[PBEsol] LiMnAs [P4/nmm] (remark: not the ground state): a-axis length = 3.824 Å, c-axis lattice parameter = 6.137 Å
[PET-OMAD-S (machine-learned potential)] Zn₃SiGe₂S₉, nanosheet: E_f = -0.42 eV per atom
[PBEsol] anatase HfO2 [I41/amd], (001) surface, 5.2 Å film: specific surface energy = 1.36 J m-2
[HSE06] BN [P-6m2, No. 187], nanosheet, 3-layer-thick film: E_vac − E_VBM = 6.62 eV
[PBEsol] ordered In₀.₅Ga₀.₅S [Pmn2₁, No. 31], neutral sulfur vacancy (V_S) (next to 3 In), calculated in a cell of 32 atoms: mean outward relaxation of the nearest neighbours around the defect = -0.275 Å, maximum atomic displacement in the host lattice = 0.440 Å
[RPBE] quartz-type GeO₂, (0001) surface, 5.8 Å thick layer: E_vac − E_VBM = 7.99 eV
[PBEsol] LiGaGe [F-43m, No. 216]: volume = 17.8 Å^3/atom; vs observed: LiGaGe (P63mc): volume = 17.07 Å³/atom (diffraction)
[PBEsol] Sn₃CGe₂ [P3m1, No. 156], (11-20) surface, 8.1 Å thick layer: ⟨dNN⟩ = 2.401 Å, geometric slab thickness excluding atomic radii = 7.353 Å, shortest nearest-neighbor distance = 2.098 Å
[LDA] Mo₆AlPt [Pm-3, No. 200]: volume = 14.9 Å^3/atom
[PBE] ordered W₀.₅Mo₀.₅B₂ [R3m, No. 160]: mean density of states in a window of roughly ±0.4 eV centred on EF = 0.282 states/eV per atom
[PBEsol] MnZnF₂Cl₂ [Cmmm, No. 65], (100) surface, 13.6 Å thick layer: E_vac − E_VBM = 6.28 eV
[HSE06@PBE] ordered Mg₀.₈Zn₀.₂O [C2/m, No. 12], neutral zinc-on-magnesium antisite defect (Zn_Mg) (site 2 of 2), calculated in a cell of 30 atoms: theoretical widest band gap in the vicinity of the Fermi level = 5.215 eV, theoretical highest occupied to lowest unoccupied eigenvalue gap = 5.215 eV